compound & symmetry & system & theory & mean atomic volume [Å³ per atom] & observed \\
\hline
rhombohedral LiSbS$_2$ & R-3m & - & rev-vdW-DF2 & 20 & - \\
hexagonal Co$_2$PtS$_3$ (cobalt platinum sulfide) & P6$_3$/mcm & - & r2SCAN+rVV10 & 14 & - \\
tetragonal Rb$_2$AgCl$_4$ (rubidium silver chloride) & P4/mmm & - & r2SCAN+rVV10 & 32 & - \\
LaPd2Ge2 & I4/mmm & - & r2SCAN meta-GGA & 19 & - \\
orthorhombic VO$_2$ (vanadium oxide) & Pca2$_1$ & - & HSE06 hybrid DFT & 10 & VO2 (P21/c): volume = 9.79 Å³/atom (diffraction) \\
CoSi2O5 & Cccm & - & r2SCAN+U & 15 & - \\
Cs2TlInF6 & Fm-3m & - & r2SCAN meta-GGA & 21 & - \\
rhombohedral Rb$_2$Lu$_2$TeS$_3$ & R3m & - & r2SCAN+rVV10 & 28 & - \\
tetragonal K$_2$PtI$_6$ (potassium platinum iodide) & P4/mnc & - & r2SCAN meta-GGA & 39 & volume = 37.90 Å³/atom (diffraction) \\
AgCo3CrSe5 & R3m & - & r2SCAN meta-GGA & 21 & - \\
SrBiO2Br & P21/m & - & vdW-DF3-opt2 & 23 & SrBiO2Br (Cmcm): volume = 20.88 Å³/atom (diffraction) \\
La3Y2Sb3As & P63/mcm & - & r2SCAN meta-GGA & 30 & - \\
monoclinic PdRhSe$_2$Br$_2$ & C2/m & - & r2SCAN+rVV10 & 23 & - \\
monoclinic CaFe$_2$O$_2$Se$_2$ & P2$_1$/c & - & r2SCAN meta-GGA & 20 & - \\
orthorhombic LiRhO$_2$ (lithium rhodium oxide) & Cmc2$_1$ & non-spin-polarized & r2SCAN+U+rVV10 & 9 & - \\
triclinic Li$_3$NiSbO$_5$ & P-1 & - & r2SCAN+U & 9 & - \\
tetragonal CaGd$_2$BeO$_5$ (calcium gadolinium beryllium oxide) & I4/mcm & - & DFT (PBE) & 12 & - \\
Y7Fe14Co8C & Fm-3m & - & r2SCAN meta-GGA & 16 & - \\
triclinic Ba$_5$HTe$_2$F$_7$ & P1 & - & r2SCAN+rVV10 & 23 & - \\
tetragonal AgMoF$_8$ (silver molybdenum fluoride) & P4$_2$/m & - & r2SCAN+U & 14 & - \\
TaEuBa2O6 & Fm-3m & - & r2SCAN meta-GGA & 16 & - \\
TiSiSe3 & P-1 & - & r2SCAN+rVV10 & 23 & - \\
K2HfS3 & Fddd & - & r2SCAN meta-GGA & 25 & - \\
tetragonal Mn$_2$RuP$_2$ (manganese ruthenium phosphide) & P-4m2 & - & r2SCAN meta-GGA & 13 & - \\
AuCe2N2Br & P4/nmm & - & r2SCAN meta-GGA & 20 & - \\
Hf2Br3Cl3 & Pmmn & - & r2SCAN+rVV10 & 28 & - \\
monoclinic Li$_3$Mn$_4$O$_8$ (lithium manganese oxide) & P2 & - & r2SCAN+U & 9 & - \\
tetragonal Cs$_3$CoBr$_5$ (cesium cobalt bromide) & I4/mcm & - & r2SCAN+U+rVV10 & 38 & volume = 37.39 Å³/atom (diffraction) \\
cubic ThPt$_3$ intermetallic & Pm-3m & - & DFT (PBE) & 19 & - \\
orthorhombic-I HfO$_2$ & - & - & r2SCAN meta-GGA & 11 & volume = 11.04 Å³/atom (diffraction) \\
rhombohedral BaZr(BO$_3$)$_2$ & R-3c & - & r2SCAN meta-GGA & 13 & BaZr(BO3)2 (R3c): volume = 13.07 Å³/atom (diffraction) \\
Cs4FeO4 & I-4 & - & DFT (PBE) & 27 & - \\